Computed values

cadmium cyanamide (R-3m), (10-10)-oriented surface, 6.1-Å-thick slab / r2SCAN / γ_surf: 0.78 J/m2
YAl (Cmcm), (001)-oriented surface, 8.8-Å-thick slab / PBEsol / γ_surf: 1.25 J/m2
Cd4Zn3Te7 (Imm2) / TASK / theoretical width of the largest electronic gap close to EF: 2.058 eV / theoretical energy of the lowest unoccupied state relative to the highest occupied state: 2.058 eV
TiNb5Co16Al2 (Fmmm) / r2SCAN (remark: doubtful: the average over energy may be far from the value at the Fermi level itself, and can even change the other way) / DOS within ~0.4 eV of EF: 0.693 states/eV per atom
NaCl-type tin selenide / WC (remark: doubtful: the k-points may have missed a band edge, or a crossing of bands) / theoretical width of the largest electronic gap close to EF: 0.266 eV / theoretical energy of the lowest unoccupied state relative to the highest occupied state: 0.266 eV; vs measured: SnSe (orthorhombic layered (GeS type), Pnma): band gap = 0.8 eV (single crystal, 300 K, optical reflectance)
LiCu3ZrSe4 (P-43m) / SevenNet-0 (machine-learned potential) / compression modulus: 44 GPa
IrRhNi2 (I-4m2), point defect Au_Rh, site fraction 1/9 / PBEsol / ΔE_sub: 1.08 eV
SrCa2Pd2 (P4/mbm), (100)-oriented surface, 3.9-Å-thick slab / HSE06 (remark: doubtful) / workfunction: 2.43 eV
Nb2IrPd, (110) film, about 8 Å thick / PBEsol / DOS within ~0.2 eV of EF: 0.912 states/eV per atom
tetragonal strontium hafnate, point defect Cd_Sr, site fraction 1/8 / r2SCAN (remark: doubtful: the cell's symmetry or starting geometry may have kept it from a lower structure) / mean distance between the dopant and its 8 nearest neighbours: 2.725 angstrom
Ag3SbF12 (P-1), neutral point defect F_i, 32 atoms per supercell / r2SCAN (remark: doubtful) / total spin magnetic moment of the cell: 1 Bohr magnetons / highest spin moment of any atom: 0.588 Bohr magnetons
Nb3Ru, (010) film, about 9 Å thick ({110} on the underlying cubic axes), with Mo for the outermost Nb / PBEsol / workfunction: 4.63 eV
CoPtGeSi (Pmc21) / rev-vdW-DF2 / DOS within ~0.4 eV of EF: 0.285 states/eV per atom
YScAl2N4 (R3m), (11-20)-oriented surface, 4.7-Å-thick slab / vdW-DF3-opt1 (remark: doubtful: it includes the strain energy of another functional's geometry) / γ_surf: 2.59 J/m2
L12 TiPt3 (Pm-3m), point defect Gd_Ti, site fraction 1/8 / r2SCAN / ΔE_sub: -0.39 eV
wolframite-type magnesium molybdate / B3PW91 / theoretical energy gap: 4.38 eV; vs measured: MgMoO4 (C2/m): band gap = 4.97 eV (single crystal, optical absorption edge)
CaMg5La2 (I4/mmm) / PBEsol / compression modulus: 32 GPa
RuCu3Al6 (P3m1), Sn substituting for Al (site 3 of 6), 1 in 24 / PBEsol / DOS within ~0.4 eV of EF: 0.213 states/eV per atom
TiCr2Pt9 (P4/mmm), Fe substituting for Cr, 1 in 8 / PBEsol / DOS within ~0.4 eV of EF: 0.912 states/eV per atom / spin polarisation of the electronic states near the Fermi level: 39.82 % / total spin magnetic moment of the cell: 23.99 Bohr magnetons / highest spin moment of any atom: 3.340 Bohr magnetons
Nb2Si (I4/mcm) / vdW-DF-cx (remark: doubtful: it includes the strain energy of another functional's geometry) / ΔEf: -0.59 eV per atom
Mg4IrRh3 (R-3m), (10-10)-oriented surface, 6.3-Å-thick slab / SevenNet-l3i5 (machine-learned potential) / γ_surf: 1.62 J/m2
copper metasilicate (P21/m) / B1WC (remark: not the ground state) / theoretical energy of the lowest unoccupied state relative to the highest occupied state: 2.934 eV / highest spin moment of any atom: 0.711 Bohr magnetons
Sc5Pd4Zn (P4/mmm) / r²SCAN+SOC / DOS within ~0.4 eV of EF: 0.674 states/eV per atom
AlNbO4 (P2/c), neutral Nb-on-Al antisite, 48-atom cell / r2SCAN (remark: doubtful) / highest spin moment of any atom: 0.623 Bohr magnetons